DFT results

ilmenite-type MgGeO3 (R-3); SCAN (remark: doubtful: it includes the strain energy of another functional's geometry); energy of formation: -2.41 eV per atom [measured: MgGeO3 (phase not stated): formation enthalpy -1208.3 kJ/mol (298 K)]
full-Heusler GaCo2Zr; MACE-MPA-0 (machine-learned potential); energy of formation: -0.44 eV per atom
intermetallic Ti6CoAg (No. 139); AM05 (remark: doubtful: it includes the strain energy of another functional's geometry); energy of formation: -0.04 eV per atom
zirconium iron arsenide (Zr2FeAs2) (No. 194); SevenNet-l3i5 (machine-learned potential) (remark: doubtful: it relaxed to a cell whose proportions differ from the given one's by over 8%); energy of formation: -0.88 eV per atom
Zn2SSe (R3m); PBEsol; energy of formation: -0.73 eV per atom
zirconium cobalt lead silicide (ZrCo6Pb4Si2) (No. 187); r2SCAN (remark: doubtful: it includes the strain energy of another functional's geometry); energy of formation: 0.27 eV per atom
W3NbS6Te2 (Imm2); rVV10; energy of formation: -0.73 eV per atom
AgBa2B2O6 (No. 12); SevenNet-l3i5 (machine-learned potential); energy of formation: -2.27 eV per atom
V5Sb4 (I4/m); mBEEF (remark: doubtful: it includes the strain energy of another functional's geometry); energy of formation: -0.21 eV per atom
chromium molybdenum boride (CrMoB2) (No. 38); r2SCAN; energy of formation: -0.41 eV per atom
AlGa2Sb2As (No. 20); SCAN (remark: doubtful: it includes the strain energy of another functional's geometry); energy of formation: -0.25 eV per atom
titanium tin selenide (TiSn2Se6) (No. 148); rev-vdW-DF2; energy of formation: -0.54 eV per atom
tin tantalum selenide (SnTa2Se4) (No. 12); BEEF-vdW (remark: doubtful: it includes the strain energy of another functional's geometry); energy of formation: -0.58 eV per atom
Mo3ZrSe2Te6 (No. 156); PET-OMat-S (machine-learned potential) (remark: doubtful: it includes the strain energy of another functional's geometry); energy of formation: -0.47 eV per atom
MgTiO3 (I4/m); PBEsol; energy of formation: -2.93 eV per atom [measured: MgTiO3 (R-3): formation enthalpy -1572 kJ/mol (powder, 298 K, quoted from thermochemical tables)]
intermetallic CoIrPt2Cu2 (No. 12); PBEsol; energy of formation: 0.01 eV per atom
lithium tin selenide (Li2Sn2Se3) (No. 12); optB88-vdW; energy of formation: -0.86 eV per atom
InSbF6 (No. 148); r2SCAN; energy of formation: -2.43 eV per atom
Ti6RuTeSe (P-62m); r2SCAN; energy of formation: -0.60 eV per atom
tantalum germanide (Ta2Ge) (No. 140); BEEF-vdW (remark: doubtful: it includes the strain energy of another functional's geometry); energy of formation: -0.25 eV per atom
zinc bismuth oxide (Zn2Bi2O7) (No. 12); r2SCAN; energy of formation: -0.99 eV per atom
NbW3S3Se5 (P3m1); HSE06+D3(BJ) (remark: doubtful: it includes the strain energy of another functional's geometry); energy of formation: -0.80 eV per atom
intermetallic AuCu5Sn2 (No. 25); r2SCAN; energy of formation: 0.02 eV per atom
CaAuF5 (P-1); PBEsol; energy of formation: -2.27 eV per atom